Calculated properties

| Compound | Symmetry | Case | Theory | Remark | Result | lab value |
|---|---|---|---|---|---|---|
| wurtzite ZnSe | - | - | PBEsol+D3 | - | volume 22.3 Å³ per atom | volume = 22.39 Å³/atom (diffraction) |
| ordered AlP₀.₈Sb₀.₂ | R3m | - | PET-OMAD-S (machine-learned potential) | without LO-TO splitting | highest zone-center phonon frequency 448 cm⁻¹ | - |
| CsKAuAs | Ama2 | constrained to the RbKAuAs lattice | HSEsol+SOC | - | calculated smallest direct gap 1.526 eV | - |
| Ga₂AlB₂N₅ | Cm | - | DFT-r2SCAN | - | mean electron effective mass 0.40 electron masses | - |
| rhombohedral LaFeO₃ | - | - | r2SCAN+rVV10 | - | net magnetic moment 0.98 μB per atom | LaFeO3 (orthorhombic perovskite, Pnma): saturation moment per atom = 0.0088 μB (single crystal, in a saturating field, weak ferromagnetic moment of canted antiferromagnet, bulk) |
| ordered SnS₁.₅Se₀.₅ | P1̄ | (100) in-plane biaxial strain of +1.6% | HSE06+D3(BJ) | - | calculated band gap 1.36 eV | - |
| chalcopyrite ZnGeP2 | I-42d | - | PBE0 | - | calculated band gap 2.62 eV | band gap = 2.2 eV |
| Cs2P2S5O | Imm2 | - | DFT-PBEsol | - | shear modulus (Hill average) 5.04 GPa; Young's modulus (Hill average) 12.78 GPa; highest zone-centre vibration of the computed cell 751.3 cm⁻¹; energy of mixing from CsPS3 and CsPO3 in the Immm structure -2.896 meV/atom; Poisson's ratio (Hill average) 0.268; longitudinal speed of sound in a polycrystal 2.367 km/s | - |
| Zn₇Rh | Fm3̄m | - | DFT-r2SCAN | - | volume 13.7 Å³ per atom | - |
| Ta₂CrIr | P4/mmm | (001) in-plane biaxial strain of -3.6% | DFT-HSE06 | without LO-TO splitting | highest zone-center phonon frequency 298 cm⁻¹ | - |
| Rh₂ZnGe | Fm3̄m | - | HSEsol | - | calculated band gap 0.00 eV | - |
| Ge3Si6C | Cm | -1.5% uniaxial strain along [001] | DFT-HSE06 | - | calculated band gap 0.58 eV | - |
| RbNaTeCl₆ | P312 | -1.2% uniaxial deformation along [11̄00] | r2SCAN+D3(BJ) | - | energy relative to the unstrained cell 0.117 meV/atom; uniaxial stress, positive in tension -0.103 GPa | - |
| Ta₂MoLi | P4/mmm | - | PET-MAD-S 1.6 (machine-learned potential) | - | bulk modulus 144 GPa | - |
| ZrRhBi | F4̄3m | - | DFT-PBEsol | without LO-TO splitting | highest zone-center phonon frequency 196 cm⁻¹ | - |
| ZrTiN2 | P4/mmm | - | DFT-HSE06 | doubtful: it includes the strain energy of another functional's geometry | formation energy -1.76 eV per atom | - |